DFT results

[r2SCAN+U] KMn5O10 in No. 2: formation energy = -1.95 eV/atom
[GGA-PBE] bismuthyl fluoride in No. 107: formation energy = -1.72 eV/atom
[GGA-PBE] H11Li2Rb4Y3 in No. 107: formation energy = -0.40 eV/atom
[GGA-PBE] aluminium antimonate in No. 13: formation energy = -2.02 eV/atom
[r²SCAN] GaSrZn in No. 194: formation energy = -0.41 eV/atom
[r²SCAN] NaAlS2 in P41212: formation energy = -1.41 eV/atom
[r2SCAN+U+rVV10] Br4CrTl2 in No. 123: formation energy = -0.92 eV/atom
[r2SCAN+U] CoF6LiRb2 in No. 164: formation energy = -2.77 eV/atom
[GGA-PBE] Y2Mg7S10 in C2/m: formation energy = -1.61 eV/atom
[r²SCAN] YPdAs in P63/mmc: formation energy = -1.30 eV/atom
[r²SCAN] Y3UN4 in I4/mmm: formation energy = -1.85 eV/atom
[r²SCAN] AuBiS2 in No. 166: formation energy = -0.25 eV/atom
[r2SCAN+U] PtCrO4 in Cmmm: formation energy = -1.41 eV/atom
[vdW-DF3-opt2] cadmium thiogallate (CdGa2S4): formation energy = -0.72 eV/atom
[GGA-PBE] CClLaN2 in No. 11: formation energy = -1.24 eV/atom
[r2SCAN+D3] BaClSb in No. 62: formation energy = -1.97 eV/atom
[r²SCAN] As2ClCu in No. 12: formation energy = -0.33 eV/atom
[r2SCAN+rVV10] KMnO2 in I-42d: formation energy = -1.92 eV/atom
[HSE] BaLaMgTaO6 in F-43m: formation energy = -3.14 eV/atom
[r²SCAN] KCN in R3m: formation energy = -0.35 eV/atom; vs experiment: KCN (Fm-3m): formation enthalpy = -0.3904 eV/atom (298 K)
[r²SCAN] Ca4AuHg3 in P4/mmm: formation energy = -0.65 eV/atom
[r²SCAN] V2O5 in I41, no spin: formation energy = -2.42 eV/atom; vs experiment: V2O5 (orthorhombic, Pmmn): formation enthalpy = -1551 kJ/mol (298 K)
[r²SCAN] AgIrO3 in No. 227: formation energy = -0.61 eV/atom
[r²SCAN] Cr5KSe4Te4 in No. 12: formation energy = -0.73 eV/atom
[r2SCAN+rVV10] BKOS in No. 9: formation energy = -1.78 eV/atom
[r2SCAN+U] FeHMoO5 in No. 15: formation energy = -1.69 eV/atom
[GGA-PBE] Pt3Y in No. 194: formation energy = -0.93 eV/atom; vs experiment: Pt3Y (Pm-3m): formation enthalpy = -347.6 kJ/mol, or -0.9007 eV/atom (direct synthesis calorimetry)
[r2SCAN+rVV10] P2O5 in Cm: formation energy = -2.12 eV/atom; vs experiment: P4O10 (hexagonal, R3c): formation enthalpy = -2984 kJ/mol (298.15 K, relative to white P)
[r²SCAN] Ba2ScOsO6 in P4/mmm: formation energy = -2.68 eV/atom
[r²SCAN] aluminum orthotantalate in No. 216: formation energy = -3.07 eV/atom
[vdW-DF3-opt2] GeIrSe3 in No. 148: formation energy = -0.24 eV/atom
[r2SCAN+rVV10] Cl9K3Sb2 in No. 150: formation energy = -1.60 eV/atom